Simulation summary

Within SevenNet-l3i5 (machine-learned potential), thortveitite (Sc2Si2O7) [C2/m, monoclinic] is found to have an average volume per atom of 11.8 Å³/atom. Experiment gives it a volume of 11.47 Å³/atom (diffraction).